[SevenNet-l3i5 (machine-learned potential)] MgSc2NbO6 (space group R32): atomic volume = 12.2 Å3/atom
[DFT (PBEsol)] L21 SnCuRh₂, biaxial ε_∥ = +3.6%, (001) plane: atomic volume = 15.0 Å3/atom; vs expt.: unstrained SnCuRh2 (Fm-3m): volume 14.51 Å³/atom (diffraction)
[DFT-LDA] Sn₂PbO₃ (space group P4/nmm), under uniaxial strain of +0.75% in the [001] direction: atomic volume = 17.6 Å3/atom
[PET-OMat-S (machine-learned potential)] rutile titanium dioxide: atomic volume = 10.7 Å3/atom; vs expt.: volume 10.39 Å³/atom (300 K, diffraction)
[PBE+D3(BJ)] AlB3N4 (space group Imm2): atomic volume = 10.3 Å3/atom
[CHGNet 0.3.0 (machine-learned potential)] MoNb₃O₆ (space group R3), biaxial ε_∥ = +1%, (0001) plane: atomic volume = 12.0 Å3/atom
[DFT (PBEsol)] V₃ScAs₅ (space group P-62m), at a pressure of 6 GPa: atomic volume = 21.1 Å3/atom
[PET-OMat-S (machine-learned potential)] lithium niobate (space group C2/m): atomic volume = 13.0 Å3/atom; vs expt.: LiNbO3 (R3c): volume 10.62 Å³/atom (300 K, diffraction)
[PET-OMat-S (machine-learned potential)] BiGaCu₂Se₄ (space group I-4): atomic volume = 25.4 Å3/atom
[Stillinger-Weber (force field)] 18R-zinc sulfide (space group R3m), under uniaxial strain of +0.5% in the [0001] direction: atomic volume = 19.8 Å3/atom; vs expt.: unstrained ZnS (P63mc): volume 19.81 Å³/atom (diffraction)
[EAM (force field)] Al₄Ni (space group C2/m), at a pressure of 10 GPa: atomic volume = 13.4 Å3/atom
[SevenNet-0 (machine-learned potential)] SnSi₂ (space group I4/mmm): atomic volume = 20.5 Å3/atom
[r2SCAN meta-GGA] rock-salt KBr (space group Fm-3m): atomic volume = 36.1 Å3/atom; vs expt.: volume 35.69 Å³/atom (diffraction)
[PBE+D3(BJ)] 2H-WSe2 (space group P63/mmc), +1% biaxial strain in the (0001) plane: atomic volume = 20.2 Å3/atom; vs expt.: unstrained WSe2 (P63/mmc): volume 20.15 Å³/atom (diffraction)
[DFT (PBE)] TiZrBa₂O₆ (space group Fm-3m): atomic volume = 14.0 Å3/atom
[revPBE] rock-salt lead sulfide: atomic volume = 28.0 Å3/atom; vs expt.: volume 26.15 Å³/atom (diffraction)
[DFT (PBEsol)] Sn₂GeSi (space group P-4m2), at a pressure of 6 GPa: atomic volume = 25.4 Å3/atom
[r²SCAN+D4] Al₄GaP₄As (space group R3m), at a pressure of 8 GPa: atomic volume = 19.2 Å3/atom
[PBE+D3] MgZnPI (space group P3m1): atomic volume = 28.4 Å3/atom
[PET-OMat-S (machine-learned potential)] SiGe (space group R-3m), under uniaxial strain of -2% in the [11-20] direction: atomic volume = 21.7 Å3/atom
[DFT (PBEsol)] PtCo₂Fe (space group P2/m): atomic volume = 12.1 Å3/atom
[DFT (PBEsol)] PbCs₂SiO₄ (space group P-3m1): atomic volume = 16.9 Å3/atom
[optB88-vdW] titanium disulfide (space group P-3m1): atomic volume = 19.3 Å3/atom; vs expt.: volume 18.96 Å³/atom (diffraction)
[revPBE] GaAl₃N₄ (space group Pm-3m): atomic volume = 8.9 Å3/atom